crystal	symmetry	case	method	remark	result	experiment
ordered Cd0.5Hg0.5Te(11-20) surface	R3m, no. 160	4.7 Å thick film	GGA-PBE	-	mean distance to the nearest neighbour 2.781 Å; distance between the film's outermost nuclei 2.861 Å; shortest distance between two atoms 2.776 Å	-
Ta2O5(1 1 0) surface	Cmmm, no. 65	3.7 Å thick film	GGA-PBEsol	-	mean distance to the nearest neighbour 1.887 Å; distance between the film's outermost nuclei 2.333 Å; shortest distance between two atoms 1.819 Å	-
FeB-type ZrSi(0 0 1) surface	-	5.3 Å thick film	r2SCAN+rVV10	-	density of states within about 0.2 eV of the Fermi level 0.928 states/eV per atom	-
zinc-blende BeTe	-	-	GW (G₀W₀@PBE)	-	calculated band gap 2.70 eV	band gap 2.8 eV (indirect)
SnSi2	I4_1/amd, no. 141	-	GGA-PBEsol	-	lattice constant a 4.092 Å; lattice constant c 17.48 Å; density 3.968 g/cm³; mean distance to the nearest neighbour 2.459 Å; shortest distance between two atoms other than H 2.403 Å	-
V4Ta(1 1 0) surface	C2/m, no. 12	8.1 Å thick film	PET-OMAD-S (machine-learned potential)	-	surface energy 2.52 J/m2	-
ordered Sb2Se0.5Te2.5(0 1 0) surface	Cm, no. 8	4.2 Å thick film	GGA-PBE	-	mean distance to the nearest neighbour 2.743 Å; distance between the film's outermost nuclei 4.603 Å; shortest distance between two atoms 2.584 Å	-
MoNbTe4	P-6m2, no. 187	neutral Te self-interstitial (Te_i), cell size N_atoms = 24	r2SCAN+SOC	-	density of states within about 0.4 eV of the Fermi level 0.305 states/eV per atom	-
Ta2TiC3	Immm	(001) surface, 4.7 Å film	r²SCAN	-	work function 4.14 eV	-
PbAlS2F	P4/mmm	O substituting for F, 16.7% O	GGA-PBEsol	-	lattice constant a 4.800 Å; lattice constant c 3.745 Å; mean distance from the doped site to its 2 nearest neighbours 1.773 Å; change in volume per atom 0.350 %	-
CoAgCaAs2	I-4m2, no. 119	substitutional Ni on the Co site (Ni_Co), 1 of 6 replaced	GGA-PBE	-	density of states within about 0.4 eV of the Fermi level 0.651 states/eV per atom; spin polarisation near the Fermi level -8.86 %; net spin moment of the cell 1.18 μB; largest spin moment on one atom 1.234 μB	-
WS2	P6_3/mmc, no. 194	two-dimensional crystal, number of layers: 3	LDA	-	ionization energy 5.37 eV	WS2 (R3m): ionisation energy 5.74 eV (film, 1 layer)
Ga2InP3(11-20) surface	P3m1, no. 156	7.9 Å thick film	PBEsol+D3	-	ionization energy 5.35 eV	-
1T'-MoTe2	-	two-dimensional crystal, number of layers: 2	WC	-	density of states within about 0.2 eV of the Fermi level 0.318 states/eV per atom	-
WN	P-3m1, no. 164	-	GGA-PBE	-	density of states within about 0.4 eV of the Fermi level 0.416 states/eV per atom	-
CuZr2	I4/mmm	(110) surface, 6.8 Å film	MACE-MPA-0 (machine-learned potential)	-	surface energy 1.59 J/m2	-
CrZrHfN3(1 1 0) surface	I4mm, no. 107	6.7 Å thick film	GGA-PBE	-	calculated band gap 0.00 eV	-
MgGeN2(11-20) surface	P3m1, no. 156	8.0 Å thick film	HSE06@PBE	-	ionization energy 5.81 eV	-
WNbTe4	Cm, no. 8	two-dimensional crystal, number of layers: 2	r²SCAN	-	work function 5.06 eV	-
GaAgTe2(1 1 0) surface	I-42d, no. 122	4.5 Å thick film	GGA-PBEsol	-	surface energy 0.28 J/m2	-
Ba4SrCdO6	Pmmm	-	GGA-PBEsol	-	volume 18.6 Å³/atom	-
NbAlMo	P3m1	(11-20) surface, 9.0 Å film	GGA-PBEsol	-	density of states within about 0.2 eV of the Fermi level 0.881 states/eV per atom	-
CuCo(11-20) surface	R-3m, no. 166	8.6 Å thick film	GGA-PBEsol	-	work function 4.57 eV	-
cubic Sc2O3	-	neutral Sc self-interstitial (Sc_i), cell size N_atoms = 40	HSEsol	doubtful	net spin moment of the cell 1 μB	-